DFT results

V₂MoNi in P4/mmm, no. 123 by DFT-LDA -> density of states within about 0.2 eV of the Fermi energy 1.287 states/eV per atom, average electron speed at the Fermi level 2.402 10⁵ m/s
NaPb₂F₅ in I4/mmm, no. 139 by rev-vdW-DF2 -> calculated density 6.347 g/cm³, mean NN distance 2.366 angstrom, lattice constant a 4.557 angstrom, average Na-site bond length (12 nearest neighbors) 2.937 angstrom
Al₇As₃P₄ in R3m, no. 160 by r2SCAN meta-GGA -> hole effective mass m_h* harmonically averaged over directions 0.418 m0
rock salt scandium nitride in Fm-3m, no. 225, +1.5% biaxial strain in the (110) plane, other dimensions held by HSE06 hybrid DFT -> mean NN distance 2.261 angstrom, min. N–1NN distance 2.261 angstrom, distance from N to its farthest first-shell neighbor 2.278 angstrom
strontium orthovanadate in C2/m, no. 12, on the lattice of Ca3V2O8 by HSE06 hybrid DFT -> calculated bandgap energy 5.4 eV; vs observed: unstrained Sr3V2O8 (R-3m): band gap 3.75 eV (powder, UV-vis diffuse reflectance)
C₂₈H₂₄N₂O₄S₄ in P-1, no. 2, at 2 GPa by revPBE0 -> calculated smallest valence-to-conduction band gap at the same k-point 2.476 eV
Sc₃Cu₄ in I4/mmm, no. 139, -0.8% biaxial strain in the (001) plane by r2SCAN meta-GGA -> total magnetic moment per atom 0.1 μ_B/atom
Sc₅PtAg₄ in P4/mmm, no. 123 by DFT (PBEsol) -> bulk modulus K 101 GPa
Ba₃Mg₂Cu₂Bi₄ in P-3m1, no. 164 by HSE06 hybrid DFT -> calculated bandgap energy 0.5 eV
Ru₃Ga in Pm-3m, no. 221 by SevenNet-0 (machine-learned potential) -> bulk modulus K 254 GPa
FePt₃Ni₂ in P-1, no. 2, P-1 order by r2SCAN+rVV10 -> total magnetic moment per atom 1.0 μ_B/atom
FeCo₂Rh in I-4m2, no. 119 by r2SCAN meta-GGA (remark: doubtful) -> orbital magnetic moment of the most magnetic element 0.058 μB
IrCo2Cu2Al in Imm2, at 12 GPa by HSE06 hybrid DFT (remark: doubtful) -> mean atomic volume 12 A^3/atom
V2CrIr9 in P4/mmm by r2SCAN meta-GGA (remark: doubtful: two programs disagree under PBEsol) -> total magnetic moment per atom 0.2 μ_B/atom
gupeiite (triiron silicide) by DFT-LDA -> total magnetic moment per atom 1.0 μ_B/atom; vs observed: saturation moment per atom 1.2 μB (DO3, extrapolated to 0 K)
Hg₂Sn₂AsSb₃ in C2, no. 5 by PET-OMAD-S (machine-learned potential) -> frequency of the lowest Γ-point optical mode (negative values denote imaginary frequencies) 22.57 1/cm
CaInVF₆ in P312, no. 149, +1% uniaxial strain along [0001] by DFT (PBEsol) -> density of states within about 0.2 eV of the Fermi energy 0.906 states/eV per atom, spin polarisation of the electronic states near the Fermi level 100 %, maximum spin magnetic moment on a single atom 1.854 μB, strain energy -0.065 meV per atom, uniaxial stress (tension positive) 0.179 GPa
Ni2MnFe in Pmm2 by vdW-DF-cx (remark: doubtful: it includes the strain energy of another functional's geometry) -> ΔE relative to the Pmmm configuration 59.04 meV per atom
Sr₃BiO₆ in R-3, no. 148, -0.5% uniaxial strain along [0001] by r2SCAN meta-GGA -> strain energy 0.177 meV per atom, uniaxial stress (tension positive) -0.462 GPa
nickel monosilicide in C2/c, no. 15 by SevenNet-l3i5 (machine-learned potential) -> formation enthalpy -0.3 eV atom⁻¹; vs observed: NiSi (Pnma): formation enthalpy -86.3 kJ/mol
InB₃N₂P₂ in Pm, no. 6 by DFT (PBEsol) -> average distance from the In site to its first coordination shell 2.181 angstrom
CsKTeSe in P3m1, no. 156, +1.2% uniaxial strain along [11-20] by DFT-LDA -> effective mass of electrons 0.24 m0
Au₂CuGe₄ in R-3m, no. 166 by PET-OMat-S (machine-learned potential) -> frequency of the lowest Γ-point optical mode (negative values denote imaginary frequencies) 23.30 1/cm
Ba2YNbO6 in Fm-3m, +1% uniaxial strain along [111] by DFT (PBEsol) -> strain energy 0.731 meV per atom, uniaxial stress (tension positive) 1.671 GPa